Calculated properties

We ran r²SCAN on the (110) surface of Sc5PdNi4 (P4/mmm) (4.5 Å film) and found that its near-Fermi-level density of states (DOS, window half-width ≈ 0.2 eV) is 0.753 states/eV per atom.
We ran PBEsol+D3 on a neutral Cd vacancy (VCd) (next to 4 S) in Cd2Zn3S3Se2 (Imm2) (30-atom host supercell) (remark: doubtful: the moment doesn't fit the electron count, so bands are partly filled on this k-mesh) and found that its net spin magnetisation per cell is 1.237 μ_B and its highest spin moment of any atom is 0.200 μ_B.
When a Cl atom occupying a C lattice site (Cl_{C}) in V2GaC MAX phase (substituted fraction x = 1/8) is calculated with SevenNet-0 (machine-learned potential), the substitutional energy is 3.34 eV.
When a neutral Mo-on-Se antisite (site 3 of 7) in WMo3SSe7 (P3m1) (36-atom cell, from the pure elements) is calculated with PET-OMat-S (machine-learned potential) (remark: doubtful: it includes the strain energy of another functional's geometry), the E_form is 4.71 eV.
When ZnTe (Pmmn) is calculated with bond-order (force field) (remark: doubtful: it relaxed to a cell whose proportions differ from the given one's by over 8%), the mean atomic volume is 30.8 Å³ per atom. In experiments on ZnTe (F-43m), the volume is 28.08 Å³/atom (diffraction).
We ran PBEsol on the (11-20) surface of Co3Ni2 (R-3m) (6.1 Å film) and found that its surface energy per unit area is 2.84 J/m2.
When the (101) surface plane of BaNiSi (P4/nmm) (film thickness 11.1 Å) is calculated with optB88-vdW (remark: doubtful: it includes the strain energy of another functional's geometry), the surface energy per unit area is 0.90 J/m2.
We ran r2SCAN+rVV10 on Li2CoGeS4 (Pc) and found that its highest spin moment of any atom is 2.405 μ_B.
We ran HISS on an In atom occupying a Hg lattice site (InHg) in Cs2HgF5 (P4/mmm) (substituted fraction x = 1/4) (remark: doubtful: the cells may differ in a second way, such as a distortion that only some of them made, so their differences needn't come from the stated change) and found that its near-Fermi-level density of states (DOS, window half-width ≈ 0.4 eV) is 0.182 states/eV per atom.
We ran LDA on neutral Mg on the Pt site (MgPt) (next to 4 Mo and 8 Pt) in MgMoPt6 (P4/mmm) (32-site supercell, all Δμ = 0 relative to the elemental phases) and found that its E_form is -0.23 eV.
When RuNi8 (I4/mmm) is calculated with PBEsol, the near-Fermi-level density of states (DOS, window half-width ≈ 0.2 eV) is 1.417 states/eV per atom, the spin polarization P close to the Fermi level is -35.61 %, the polycrystalline shear modulus in the Voigt-Reuss-Hill approximation is 109.1 GPa, the VRH Young's modulus is 283.5 GPa, the C11 is 410.6 GPa and the C12 is 105.4 GPa.
We ran PBEsol+SOC on the (110) surface plane of RhPtNi2 (P4mm) (film thickness 3.8 Å) and found that its near-Fermi-level density of states (DOS, window half-width ≈ 0.2 eV) is 2.080 states/eV per atom, its highest spin moment of any atom is 0.696 μ_B and its maximum absolute local orbital moment is 0.058 μ_B.
We ran HSE06 on MgZn2Te3 (Cc) and found that its lattice parameter along the a axis is 7.655 Å, its lattice constant b is 13.29 Å, its length of lattice vector c is 7.641 Å, its density ρ is 4.871 g/cc, its mean nearest-neighbour distance is 2.682 Å and its cell angle beta (conventional cell) is 109.3 °.
We ran BEEF-vdW on a Cd atom occupying a Tl lattice site (CdTl) in BaTl2S2 (R-3m) (substituted fraction x = 1/14) and found that its net spin magnetisation per cell is 0.999 μ_B and its highest spin moment of any atom is 0.142 μ_B.
When a Ga atom occupying an As lattice site (GaAs) in Ba2Au2SnAs (P-6m2) (substituted fraction x = 1/4) is calculated with LDA (remark: doubtful: it includes the strain energy of another functional's geometry), the substitutional energy is 0.97 eV.
We ran PET-OMat-S (machine-learned potential) on the (10-11) surface plane of Ti2PdCu2Zn2 (R-3m) (film thickness 10.8 Å) and found that its surface energy per unit area is 1.88 J/m2.